MgCd3Se2Te2 [Cmm2] by PBEsol -> bulk modulus 45 GPa
Y3GaO6 [R3] by PET-OMAD-S (machine-learned potential) -> bulk modulus 146 GPa
Mg3Cd3Se2Te4 [P3m1], +0.5% biaxial strain in the (0001) plane by r2SCAN -> V/N 32.2 Å³/atom
rhombohedral Pb4K3CsO6 [No. 146] by HSE06 -> E_form -1.21 eV atom⁻¹
monoclinic HgAu2SiS3Te [No. 8] by HSE06 -> V/N 26.4 Å³/atom
tetragonal RhFe2Mn [No. 139] by LDA (remark: doubtful: it includes the strain energy of another functional's geometry) -> E_form 0.08 eV atom⁻¹
MnFe2Ni [R-3m] by HISS -> net spin moment 2.78 μB per atom
orthorhombic Zr3HfN4 [No. 47] by HSE06 (remark: doubtful: it includes the strain energy of another functional's geometry) -> E_form -1.83 eV atom⁻¹
SnPbHgO2Cl2 [Cm] by MACE-MPA-0 (machine-learned potential) -> VRH shear modulus G 10.31 GPa, VRH-averaged elastic modulus E 26.97 GPa, largest normal-mode wavenumber at the simulation cell's Brillouin-zone center 498.1 cm^-1, Poisson's ratio νH in the Hill approximation 0.308, speed of sound (longitudinal, polycrystalline) 2.381 km s⁻¹, transverse wave speed cT in a polycrystalline solid 1.254 km s⁻¹
trigonal Ge6SSeTe4 [No. 156], (0001) plane strained biaxially by -3% by r²SCAN+rVV10 -> calculated band-gap energy 0.00 eV
NaGaAs [C2/m] by HSE06 -> length of lattice vector a 9.765 Å, b-axis lattice constant 4.010 Å, unit-cell parameter c 7.281 Å, crystallographic density Dx 3.962 g cm⁻³, mean NN distance 2.661 Å, lattice angle β of the conventional cell 99.68 degrees
wurtzite boron phosphide [No. 186], uniaxial strain ∥ [0001]: -3.6% by GW (G₀W₀@r²SCAN) -> calculated band-gap energy 1.70 eV; vs lab value: unstrained BP (F-43m): band gap = 2.0 eV (300 K)
tetragonal SnCdLiNaTe4 [No. 82] by vdW-DF-cx -> orientationally averaged effective hole mass (harmonic average) 0.416 m_0, VRH shear modulus G 5.37 GPa, VRH-averaged elastic modulus E 14.96 GPa, c11 36.56 GPa, c12 23.62 GPa, c13 22.25 GPa
monoclinic Pt2NbTa [No. 12] by HSE06 -> E_form -0.75 eV atom⁻¹
tetragonal Sn3Si7 [No. 119], (001) plane strained biaxially by -1.5% by r2SCAN -> density of states within about 0.2 eV of the Fermi energy 0.116 states/eV per atom, strain energy Es 4.672 meV per atom, mean in-plane normal stress in the tension-positive convention -2.096 GPa
tetragonal CuRhIn4 [No. 97] by MACE-MPA-0 (machine-learned potential) -> V/N 19.9 Å³/atom